Calculated properties

Crystal & Space group & System & Theory & Remark & Result & expt. \\
\hline
GaBAsBi & R3m, #160 & - & r²SCAN+rVV10 & - & N(E) within ~0.2 eV of E$_F$ 0.350 states/eV per atom & - \\
Rb$_6$ClBr$_5$ & C2/m, #12 & (100) plane strained biaxially by +1%, remaining dimensions unchanged & r2SCAN meta-GGA & - & m$_e$* 0.34 m_e & - \\
MgCdZnO$_3$ & P3m1, #156 & -1% (11$\bar{2}$0) biaxial strain & SevenNet-0 (machine-learned potential) & - & strain energy E$_s$ 1.680 meV atom⁻¹; average in-plane stress (σ$_{xx}$ + σ$_{yy}$)/2 (tensile > 0) -2.418 GPa & - \\
α-PbO$_2$ & - & +1% (100) biaxial strain & DFT (PBEsol) & - & lowest Γ-point phonon frequency excluding acoustic modes (imaginary reported as negative) 77.88 1/cm & - \\
monoclinic IrPdNi2Si2Ge2 & Pm, No. 6 & +1.5% biaxial (001) strain at constant perpendicular cell length & DFT (PBEsol) & - & N(E) within ~0.2 eV of E$_F$ 0.313 states/eV per atom; strain energy E$_s$ 7.625 meV atom⁻¹; average in-plane stress (σ$_{xx}$ + σ$_{yy}$)/2 (tensile > 0) 5.634 GPa & - \\
Al$_5$GaSb$_6$ & P31m, #157 & - & DFT (PBEsol) & - & calculated band gap 0.68 eV & - \\
Li2TaNbO6 & R3 & +2.25% biaxial strain in the (0001) plane, other dimensions held & HSE06@PBE & - & calculated lowest direct bandgap 5.394 eV & - \\
La$_3$YN & Pm$\bar{3}$m, #221 & - & DFT (PBEsol) & - & lowest Γ-point phonon frequency excluding acoustic modes (imaginary reported as negative) 76.45 1/cm & - \\
ZrSSe & P3m1, #156 & - & WC & - & calculated band gap 0.34 eV & ZrSSe (alloy, P-3m1): band gap 1.32 eV (optical absorption) \\
ordered In$_{0.5}$Al$_{0.5}$P & P3m1, #156 & [1$\bar{1}$00] axis strained uniaxially by +1% & HSE06@PBE & - & calculated band gap 1.72 eV & In0.5Al0.5P (alloy, F-43m): smallest direct gap 2.61 eV (film, 6e+17 carriers per cm³, p-type cladding layer in laser structure, photoreflectance) \\
Ba$_3$Ca$_3$InBiO$_2$ & P$\bar{4}$m2, #115 & - & DFT (PBE) & doubtful & N(E) within ~0.2 eV of E$_F$ 0.230 states/eV per atom & - \\
V$_2$WMoS$_8$ & P$\bar{6}$m2, #187 & +1.5% (0001) biaxial strain & rev-vdW-DF2 & - & net spin moment 0.12 μB/atom & - \\
WMoGeSi$_3$ & Cm, #8 & uniaxial [100] strain of +4.5%, laterally clamped & DFT (PBEsol) & - & ⟨d$_{NN}$⟩ 2.616 Å; shortest center-to-vertex distance in the Ge coordination polyhedron 2.663 Å; maximum first-shell bond length around germanium 2.744 Å & - \\
HgZn$_2$SeTe$_2$ & P3m1, #156 & -1.2% (0001) biaxial strain & DFT (PBEsol) & - & lowest Γ-point phonon frequency excluding acoustic modes (imaginary reported as negative) 23.14 1/cm & - \\
Zn$_2$SbBr & R$\bar{3}$m, #166 & - & MACE-MPA-0 (machine-learned potential) & - & volume 23.5 Å3/atom & - \\
In3TeSeS & Cm & - & PBE+D3(BJ) & - & volume 30.7 Å3/atom & - \\
TlCuZrS$_3$ & Cmcm, #63 & - & DFT (PBE) & - & crystal density 5.725 g/cm^3; ⟨d$_{NN}$⟩ 2.511 Å; unit-cell parameter a 3.740 Å; cell parameter along the b axis 14.41 Å; lattice parameter c 9.805 Å; ⟨d$_{NN}$⟩ (Tl site, 13-fold coordination) 3.503 Å & a = 3.726, b = 13.987, c = 9.783 Å (single crystal, single-crystal X-ray diffraction, on the paper's own axes) \\
Ti$_2$TaW$_3$ & P3m1, #156 & +1.6% (0001) biaxial strain & EAM (force field) & - & strain energy E$_s$ 9.853 meV atom⁻¹; average in-plane stress (σ$_{xx}$ + σ$_{yy}$)/2 (tensile > 0) 5.758 GPa & - \\
HfW2Si6 & C2/m & - & r2SCAN meta-GGA & - & crystal density 9.218 g/cm^3; ⟨d$_{NN}$⟩ 2.617 Å; unit-cell parameter a 8.588 Å; cell parameter along the b axis 3.240 Å; lattice parameter c 9.962 Å; lattice angle β of the conventional cell 111.8 deg & - \\
KLaSn$_2$O$_6$ & P4/mmm, #123 & -1% (110) biaxial strain & PET-OMat-S (machine-learned potential) & - & volume 13.7 Å3/atom & - \\
TiSnSe$_4$ & - & 2D sheet, +1% equibiaxial in-plane strain & PET-MAD-S 1.6 (machine-learned potential) & - & strain energy E$_s$ 1.872 meV atom⁻¹; mean in-plane stress (σ$_{xx}$ + σ$_{yy}$)/2 (negative in compression) 0.740 N/m & - \\
Ge$_2$SnSiO$_8$ & Pm, #6 & -0.5% (001) biaxial strain & DFT (PBEsol) & - & maximum first-shell bond length around germanium 1.922 Å; (001) out-of-plane strain 0.576 % & - \\
Ta$_3$VO$_{10}$ & Pm, #6 & (001) plane strained biaxially by +2%, remaining dimensions unchanged & GLLB-SC & doubtful & m$_e$* 3.79 m_e & - \\
Cu & Fm-3m & - & DFT (PBEsol) & - & bulk modulus 165 GPa & bulk modulus 140 GPa (cold-drawn) \\
PdTe$_2$ & P$\bar{3}$m1, #164 & under an applied pressure of 6 GPa & SCAN & - & N(E) within ~0.2 eV of E$_F$ 0.434 states/eV per atom; mean magnitude of the group velocity on the Fermi surface 7.890 10⁵ m/s & - \\
antifluorite Li$_2$Te & Fm$\bar{3}$m, #225 & - & PBE+D3(BJ) & - & bulk modulus 30 GPa & - \\
Cs$_4$SnPb$_3$Br$_{12}$ & Im$\bar{3}$m, #229 & - & r2SCAN meta-GGA & - & volume 41.3 Å3/atom & - \\
WMoSe3Te & - & sheet, +0.75% uniaxial strain in its plane, at right angles to a shortest lattice vector & r2SCAN meta-GGA & - & harmonic mean of the directional hole effective masses 0.551 m_e & - \\
Mn$_9$Pd$_2$Pb & Imm2, #44 & - & DFT (PBE) & - & net spin moment 0.00 μB/atom & - \\
WCu & P4/nmm, #129 & (100) plane strained biaxially by +1.6%, remaining dimensions unchanged & DFT (PBEsol) & - & ⟨d$_{NN}$⟩ 2.589 Å; shortest center-to-vertex distance in the W coordination polyhedron 2.638 Å; maximum first-shell bond length around tungsten 3.228 Å & - \\
Al$_4$ZrC$_4$ & P$\bar{3}$m1, #164 & under an applied pressure of 12 GPa & r2SCAN meta-GGA & - & N(E) within ~0.4 eV of E$_F$ 0.106 states/eV per atom & - \\
B2 RhAl & - & - & DFT-LDA & - & N(E) within ~0.2 eV of E$_F$ 0.294 states/eV per atom; mean magnitude of the group velocity on the Fermi surface 5.412 10⁵ m/s; Drude ħω_p (rms average over x, y and z) 4.872 eV; product of resistivity and electron mean free path, averaged over directions 16.96 10⁻¹⁶ Ω m² & - \\